At the r2SCAN level, Sn4La10O3 (No. 139) shows a formation energy of -1.59 eV/atom.
At the r2SCAN level, Sc2Ge3 (No. 71) shows a formation energy of -0.66 eV/atom.
According to optB86b-vdW, 2H-WSe2 (No. 194) has a formation energy of -0.55 eV/atom. When it is measured, the formation enthalpy is -185.3 kJ/mol, or -0.6402 eV/atom (298 K).
At the PBE0 level, antiperovskite Sr3GeO (No. 62) shows a formation energy of -1.49 eV/atom.
According to r2SCAN, AuCu3-type ScIn3 (Pm-3m) has a formation energy of -0.40 eV/atom.
According to HSE06, AuK2P (No. 63) has a formation energy of -0.52 eV/atom.
According to r2SCAN, Ru2HoB2 (No. 70) has a formation energy of -0.63 eV/atom.
At the r2SCAN level, SnTiSb (No. 70) shows a formation energy of -0.33 eV/atom.
At the r2SCAN level, RuCoSc (No. 63) shows a formation energy of -0.33 eV/atom.
At the r2SCAN level, WDyB4 (No. 55) shows a formation energy of -0.65 eV/atom.
According to r2SCAN, NaPbF3 (Pna21) has a formation energy of -2.70 eV/atom.
According to vdW-DF3-opt2, Pr2NCl (P63/mmc) has a formation energy of -1.75 eV/atom.
According to r2SCAN+rVV10, Rb2PtAs2 (Cmcm) has a formation energy of -0.60 eV/atom.
At the HSE06 level, La2O(CN2)2 (C2/c) shows a formation energy of -1.34 eV/atom.
At the r2SCAN+rVV10 level, Sr3BO3P (No. 194) shows a formation energy of -2.61 eV/atom.
At the r2SCAN level, Cd3SrO4 (No. 65) shows a formation energy of -1.67 eV/atom.
At the r2SCAN level, Ta2BC (No. 63) shows a formation energy of -0.73 eV/atom.
At the r2SCAN level, WInO4 (No. 12) shows a formation energy of -2.05 eV/atom.
At the r2SCAN level, Nb2Mn4O9 (No. 165) shows a formation energy of -2.43 eV/atom.
According to r2SCAN, filled skutterudite Fe4YP12 has a formation energy of -0.54 eV/atom.
At the HSE06 level, CrNdSrO4 (No. 107) shows a formation energy of -2.95 eV/atom.
At the r2SCAN level, Co4MnTi3 (No. 166) shows a formation energy of -0.41 eV/atom.
According to PBEsol, half-Heusler BiPtY has a formation energy of -1.06 eV/atom.
At the r2SCAN level, Ca2Pd2Cu (Immm) shows a formation energy of -0.57 eV/atom.
According to r2SCAN, Cu3NaS3 (No. 148) has a formation energy of -0.51 eV/atom.
According to r2SCAN, D019 Fe3Ge (P63/mmc) has a formation energy of -0.04 eV/atom.
According to r2SCAN, Bi2Fe (No. 140) has a formation energy of 0.36 eV/atom.
At the r2SCAN level, Pr2B5 (No. 15) shows a formation energy of -0.56 eV/atom.
According to r2SCAN+U, VNb4MgO12 (No. 1) has a formation energy of -2.92 eV/atom.
At the r2SCAN level, TiRuSi (Ima2) shows a formation energy of -0.92 eV/atom.
At the r2SCAN level, KSi2N3 (No. 36) shows a formation energy of -1.11 eV/atom.
According to r2SCAN, cubic spinel Zn2GeO4 (No. 227) has a formation energy of -1.71 eV/atom.